## Sr4Sn2Bi5 (P2/m)
MACE-MPA-0 (machine-learned potential) results
ΔH_f: -0.6 eV atom⁻¹

## Ca8As5Se (No. 82), Bi_As center (site 1 of 2), 1 out of 10
DFT-PBEsol results
electronic DOS in a window of about ±0.4 eV centered on the Fermi energy: 0.413 states/eV per atom

## CsKC2(010) slab (No. 62), slab thickness = 8.8 Å
SG4 results
conduction band minimum below the vacuum level: 0.7 eV

## Hf6NO (No. 148), neutral V_N center, 32-atom host supercell
DFT-PBEsol results
electronic DOS in a window of about ±0.4 eV centered on the Fermi energy: 0.548 states/eV per atom

## Y6ScGaN8 (No. 10), neutral Li_i center, 32-atom cell, chemical potentials of the pure elements
SevenNet-l3i5 (machine-learned potential) results
ΔE_f: 0.2 eV

## NiAs-type PtSn
HSEsol results
electronic DOS in a window of about ±0.4 eV centered on the Fermi energy: 0.315 states/eV per atom

## Sr2Pt3GaSi4 (No. 21)
DFT-r2SCAN results
electronic DOS in a window of about ±0.4 eV centered on the Fermi energy: 0.349 states/eV per atom

## Ag3Cu(110) slab (No. 123), slab thickness = 6.0 Å
r2SCAN+SOC results
electron work function: 4.3 eV

## Ca2La2Pd2CuAg (No. 8)
DFT-PBEsol results
polycrystalline P-wave velocity: 3.618 km s⁻¹
speed of sound (shear waves, polycrystal): 1.804 km s⁻¹
Debye temperature from elastic constants: 208.0 K

## AlN (No. 225), Ag_Al center, 1 out of 27
DFT (LDA) results
total magnetic moment per cell: 1.999 μ_B
largest atomic spin magnetic moment: 0.489 μ_B

## Ba3Cu4Sb4 (No. 12)
DFT-PBEsol results
ΔH_f: -0.6 eV atom⁻¹

## Hg3Zn2Te5 (No. 22), As_Te center (site 2 of 3), 1 out of 15
DFT-r2SCAN results
substitution energy: 1.0 eV

## MgCdZn2SeS3 (No. 8)
MACE-MPA-0 (machine-learned potential) results
speed of sound (shear waves, polycrystal): 2.359 km s⁻¹
Debye temperature from elastic constants: 275.6 K

## Ti4CoCu3 (No. 107), neutral Ti_Cu center (next to 4 Co, 4 Cu and 6 Ti), 32-atom cell, chemical potentials of the pure elements
rev-vdW-DF2 results
remark: doubtful: it includes the strain energy of another functional's geometry
ΔE_f: 0.8 eV

## Ge3Si(110) slab (No. 122), H-terminated 7.9 Å slab
DFT-r2SCAN results
surface energy γ relative to the bulk crystal and gas-phase H2: 0.291 J/m^2

## Na2YAgI6 (R3), neutral Na interstitial, 30-atom cell
DFT-r2SCAN results
remark: doubtful: the moment doesn't fit the electron count, so bands are partly filled on this k-mesh
total magnetic moment per cell: 0.837 μ_B
largest atomic spin magnetic moment: 0.204 μ_B

## TmMn2Ge2(100) slab (No. 139), slab thickness = 3.9 Å
DFT-PBEsol results
electron work function: 4.2 eV

## Ga3NP2(010) slab (No. 44), slab thickness = 21.9 Å
r2SCAN+rVV10 results
VBM depth below vacuum: 5.5 eV

## PbSnS2 (No. 14), Al_Pb center, 1 out of 8
BEEF-vdW results
substitution energy: 0.1 eV

## BaScAu (No. 129), Lu_Sc center, 1 out of 8
DFT-r2SCAN results
substitution energy: -0.1 eV

## Gd2Ge2O7 (C2/m), F substituting for O (site 3 of 3), 1 in 21
DFT-PBEsol results
remark: doubtful
total magnetic moment per cell: 41.42 μ_B
largest atomic spin magnetic moment: 6.816 μ_B

## CdZn2Se3 (No. 11), two-dimensional crystal, number of layers: 1
DFT (LDA) results
calculated band-gap energy: 1.9 eV

## Hf3ZrO (No. 1), neutral V_Zr center (12-fold site), 30-atom host supercell
DFT-r2SCAN results
avg. 1NN radial relaxation around the defect (+ outward, − inward): 0.000 angstrom
maximum host-atom displacement: 0.085 angstrom

## Rb2PuCl6(10-10) slab (No. 164), slab thickness = 12.5 Å
HLE16 results
conduction band minimum below the vacuum level: 7.3 eV

## Co2Ni3Al2 (No. 12), neutral O_i center, 28-atom host supercell
DFT-PBEsol results
maximum host-atom displacement: 0.227 angstrom

## InAl3As2P2 (No. 25)
DD-RSH-CAM results
calculated band-gap energy: 1.9 eV

## K2P2O5F2 (C2/c), Na substituting for K, 1 in 8
r2SCAN+D4 results
remark: doubtful: the cell isn't fully relaxed
substitution energy: 0.4 eV

## Sr2Ga3 (No. 63)
DFT-r2SCAN results
Debye temperature from elastic constants: 275.3 K

## TiOsRuSi (F-43m)
DFT-PBEsol results
electronic DOS in a window of about ±0.4 eV centered on the Fermi energy: 0.058 states/eV per atom

## linzhiite (FeSi2), Zr_Fe center, 1 out of 8
AM05 results
remark: doubtful: it includes the strain energy of another functional's geometry
substitution energy: 3.5 eV

## Mn2CoS3O3 (No. 8)
DFT-HSE06 results
electronic DOS in a window of about ±0.4 eV centered on the Fermi energy: 0.221 states/eV per atom
spin polarization ratio near the Fermi energy: 52.39 %
largest atomic spin magnetic moment: 2.991 μ_B

## ErGa (No. 63)
LDA (VWN) results
electronic DOS in a window of about ±0.2 eV centered on the Fermi energy: 8.765 states/eV per atom
mean magnitude of the group velocity on the Fermi surface: 0.297 10⁵ m/s
spin polarization ratio near the Fermi energy: -91.77 %
largest atomic spin magnetic moment: 2.465 μ_B
measured: ordered moment = 8.7 μB (for Er, 3 K, high-resolution neutron powder diffraction)